Computed values

Crystal, Space group, System, experiment, Theory, Remark, Result
Mg3PtAu2, No. 123, -, -, LDA, -, density of states within about 0.2 eV of the Fermi energy 0.316 states/eV per atom; shear modulus (VRH average) 44.55 GPa; Young's modulus (Voigt–Reuss–Hill average) 118.6 GPa; stiffness matrix element C11 141.9 GPa; stiffness matrix element C12 106.0 GPa; stiffness matrix element C13 104.2 GPa
Hf2Sn3Te10, P-3m1, +2% biaxial strain in the (0001) plane, -, MVS, doubtful: the gap is so narrow that the bands may be crossed or inverted, theoretical E_g^dir 0.800 eV
ordered Ba0.5Sr0.5ZrO3, No. 225, -, -, PBEsol, -, theoretical density 5.811 g cm⁻³; average nearest-neighbor distance 2.252 Å
CuZr, Cm, -1.5% uniaxial strain along [001], -, MEAM (force field), -, atomic volume 17 Å³ per atom
In2AlTeSe2, No. 8, (001)-plane biaxial strain: -2%, -, HSE06+D3, -, theoretical E_g^dir 1.968 eV; E_strain 6.758 meV/atom; mean in-plane stress (negative in compression) -1.830 GPa
LuFeNSe, P4/mmm, -, -, rSCAN, not the ground state, largest single-site spin moment (m_max) 3.267 μB
Ca3NiTiO6, R-3c, on the lattice of Ca3NiMnO6, -, r²SCAN, -, total magnetic moment per atom 0.2 μ_B/atom
TaPt2Ni, No. 139, under uniaxial strain of +3% in the [001] direction, -, r²SCAN, -, ⟨ε_⊥⟩ -1.001 %
ordered Si0.5Ge0.5, No. 119, -, -, PBEsol, -, atomic volume 17 Å³ per atom
ScCr2AlO6, No. 146, -, -, HSE06, -, largest single-site spin moment (m_max) 2.615 μB
Pb2Te2Se, Cmcm, -, -, vdW-DF2, -, density of states within about 0.2 eV of the Fermi energy 0.597 states/eV per atom
calcium fluorosilicate, No. 148, under uniaxial strain of +1% in the [0001] direction, -, r²SCAN, doubtful: it relaxed to a cell whose proportions differ from the given one's by over 8%, absorption edge at α = 10 μm⁻¹ 9.901 eV; reflectivity at 589 nm 2.473 %; index of refraction at 589 nm 1.373; extinction coefficient k at 589 nm 0.000; index of refraction at 193 nm 1.433; extinction coefficient k at 193 nm 0.000
TiPtCoCu, Pmmm, -, -, MS2, -, density of states within about 0.2 eV of the Fermi energy 0.269 states/eV per atom; mean Fermi velocity ⟨v_F⟩ 3.543 10⁵ m/s
Sr2Ca2Bi2Se, No. 139, external pressure of 4 GPa, -, WC, -, theoretical E_g^dir 0.686 eV
C28H20F4N6, P21/m, at 1.5 GPa, C28H20F4N6 (P21/m) at ambient pressure: optical gap 0.81 eV (optical charge-transfer band), HSE06+D3(BJ), doubtful: the cell isn't fully relaxed, theoretical E_g 0.2 eV
Ta4IrMg3, No. 47, in the unit cell of Ta4IrZn3, -, r2SCAN+rVV10, -, theoretical E_g 0.0 eV
Cs4CrSnBr12, No. 166, -, -, PBEsol, -, total magnetic moment per atom 0.1 μ_B/atom
β1-Cu3Al, Fm-3m, -, -, MS1, -, density of states within about 0.2 eV of the Fermi energy 0.259 states/eV per atom; mean Fermi velocity ⟨v_F⟩ 12.05 10⁵ m/s
Ti3Pt2Cu2Al, No. 25, -, -, SCAN+rVV10, -, density of states within about 0.2 eV of the Fermi energy 0.756 states/eV per atom
ZnHg4Se2Te3, I-4m2, -, -, LDA, -, theoretical E_g 0.0 eV
Ti3Fe3CN5, No. 156, -, -, PBEsol, -, theoretical E_g 0.0 eV
Ca2SO, No. 51, -, -, PBEsol, -, atomic volume 18 Å³ per atom
grumiplucite (HgBi2S4), No. 12, -, volume 25.32 Å³/atom (diffraction), r²SCAN, -, atomic volume 26 Å³ per atom
ordered InP0.25Sb0.75, No. 121, in the unit cell of In4AsSb3, -, r²SCAN, -, average nearest-neighbor distance 2.705 Å; average distance from the P site to its 4 nearest neighbors 2.615 Å